Benchmark for melilite-type Ba2CoGe2O7

Static dielectric constant: calculated: r²SCAN+U and HSE06 8.84 | lab: 8 (along c, low-temperature THz transmission)
Volume: calculated: PBE+U 16.77 Å³/atom; HSE06 hybrid DFT 16.38 Å³/atom; r²SCAN+U 16.35 Å³/atom; r2SCAN meta-GGA 16.3 Å³/atom; r²SCAN+U+rVV10 16.14 Å³/atom | lab: 16.32 Å³/atom (300 K, diffraction)
Net moment: calculated: r2SCAN meta-GGA 0 μB/atom; r²SCAN+U+rVV10 0 μB/atom; PBE+U 0 μB/atom; r²SCAN+U 0 μB/atom; HSE06 hybrid DFT 0 μB/atom | lab: 0.275 μB (saturation moment per atom, in a saturating field, in the basal plane, 4 K, magnetization); 0.2583 μB (saturation moment per atom, in a saturating field, along c, 0.5 K, pulsed-field magnetization)